Computed values

DFT-r2SCAN gives CdAuLa (P-62m, no. 189) an atomic volume of 25.2 Å3/atom. Measurements on it find a volume of 24.74 Å³/atom (diffraction).
DFT-r2SCAN predicts that Sn2ThO6 (C2/m, no. 12) has an atomic volume of 14.5 Å3/atom.
r²SCAN+rVV10 gives AuCuBr4 (I-4, no. 82) an atomic volume of 28.6 Å3/atom.
DFT-r2SCAN predicts that Mn2HfB4 (Immm, no. 71) has an atomic volume of 9.2 Å3/atom.
DFT-PBEsol gives CaLaSi2H2 (Amm2) an atomic volume of 16.5 Å3/atom.
r²SCAN+rVV10 gives In2HSe3I (Cm, no. 8) an atomic volume of 28.6 Å3/atom.
DFT-r2SCAN gives LaSr3Sb3 (R3c, no. 161) an atomic volume of 35.2 Å3/atom.
r²SCAN+rVV10 predicts that Au3K3Sb2 (R-3m, no. 166) has an atomic volume of 29.4 Å3/atom. Experiment gives it a volume of 29.83 Å³/atom (diffraction).
r²SCAN+rVV10 gives In2Ge3Se2Cl2 (P-3m1, no. 164) an atomic volume of 26.7 Å3/atom.
DFT-r2SCAN gives La2ZnO2Te2 (P-4m2) an atomic volume of 23.7 Å3/atom.
DFT-r2SCAN predicts that KCuS (Pnma) has an atomic volume of 29.4 Å3/atom.
DFT-r2SCAN predicts that Os3YLu6 (Pmma, no. 51) (no spin) has an atomic volume of 24.1 Å3/atom.